At the SCAN level, Li2CdCl4 (space group Fd-3m, no. 227) shows an electron effective mass of 0.43 electron masses.
At the r2SCAN+D3(BJ)-ATM level, the ScCu3In2O6(010) surface (space group C2/m, no. 12) (14.8 Å thin film) shows a calculated band gap of 0.84 eV.
At the PBE+D3(BJ) level, ordered HfSe0.75Te1.25 (space group P3m1, no. 156) shows a lattice constant a of 3.809 Å and a lattice constant c of 25.80 Å.
At the DFT-PBE level, a sheet of W3MoTe7Se (space group Pm) (1 layer) shows a density of states within about 0.2 eV of the Fermi level of 0.229 states/eV per atom.
According to DFT-PBE, the fcc Ir(110) surface (space group Fm-3m, no. 225) (6.8 Å thin film) has a work function of 4.73 eV. Experiment gives it a work function of 5.42 eV (single crystal, (110) face, recommended value from a review of measurements).
According to WC, the Re(0001) surface (space group P6_3/mmc, no. 194) (6.7 Å thin film) has a density of states within about 0.2 eV of the Fermi level of 1.113 states/eV per atom.
At the HSE06@PBE level, the Cd3SeTe2(010) surface (space group Imm2, no. 44) (20.2 Å thin film) shows an ionization energy of 5.73 eV.
At the DFT-PBEsol level, the TiMo2(010) surface (space group P2_1/m, no. 11) (6.6 Å thin film) shows a work function of 4.70 eV.
According to DFT-PBEsol, a neutral vacancy on the Al sublattice (site 3 of 3) in Ga4Al3Sb7 (space group Cm, no. 8) (42 atoms per supercell) has a mean outward shift of the defect site's first shell of neighbours of -0.340 Å and a largest shift of a host atom of 0.400 Å.
According to PW91, Ba6SiGeI4 (space group Fdd2, no. 43) (remark: doubtful) has an electron effective mass of 0.46 electron masses.
According to PET-OMAD-S (machine-learned potential), TiTaSi2 (space group P-6m2, no. 187) has a volume of 15.1 Å³ per atom.
At the DFT-PBEsol level, a (110) film of TaTe4 (about 9 Å thick, with S for the outermost Te) shows a mean distance to the nearest neighbour of 2.625 Å, a height between the outermost atoms of 7.658 Å and a distance from a replaced site to the nearest atom of the rest of the film of 2.469 Å.
At the DFT (LDA) level, the MgYTl(10-10) surface (space group P-62m, no. 189) (6.5 Å thin film) shows a work function of 2.92 eV.
According to DFT-r2SCAN, a neutral vacancy on the Al sublattice in 2H-AlN (aluminum-rich, 36 atoms/cell) has a formation energy of 9.57 eV.
At the DFT-r2SCAN level, a neutral O vacancy in ilmenite-type ZnTiO3 (space group R-3) (40-atom cell) shows a mean outward shift of the defect site's first shell of neighbours of -0.120 Å and a largest shift of a host atom of 0.621 Å.
According to BLYP, BaSrHfZrO6 (space group I-4) has a volume of 15.0 Å³ per atom.
According to DFT (LDA), a slab cut parallel to the (100) plane of NiSi (approximately 8 Å thick) has a work function of 5.05 eV.
At the DFT-PBE level, Ga3Al2P2As3 (space group R3m) shows a formation energy of -0.45 eV per atom.
At the DFT (LDA) level, Ga incorporated on the Al sublattice in B2 NiAl (doped with 3.12% gallium) shows a density of states within about 0.4 eV of the Fermi level of 0.451 states/eV per atom.
According to DFT-PBEsol, a neutral vacancy on the S sublattice in a sheet of ZrS2 (36 atoms per supercell) has a work function of 5.13 eV.
According to DFT-r2SCAN, Mg incorporated on the Y sublattice (site 3 of 3) in Y3Sc2InN6 (space group P3m1, no. 156) (1/9 substitution) has a substitution energy of 3.26 eV.
At the DFT-PBE level, Sn incorporated on the Zr sublattice (site 1 of 2) in ordered Hf0.25Zr0.75O2 (space group Amm2, no. 38) (1/6 substitution) shows a lattice constant a of 3.619 Å, a lattice constant b of 7.224 Å, a lattice constant c of 10.55 Å, a mean distance from the doped site to its 4 nearest neighbours of 2.028 Å and a change in volume per atom of 0.262 %.
According to DFT-r2SCAN, β-Si3N4 (space group P63/m) has a calculated band gap of 4.97 eV. In the lab, Si3N4 (amorphous) shows a band gap of 5.0 eV (298 K).
According to DFT-r2SCAN, the HfWO4(010) surface (space group Cmmm, no. 65) (14.0 Å thin film) has a work function of 3.61 eV.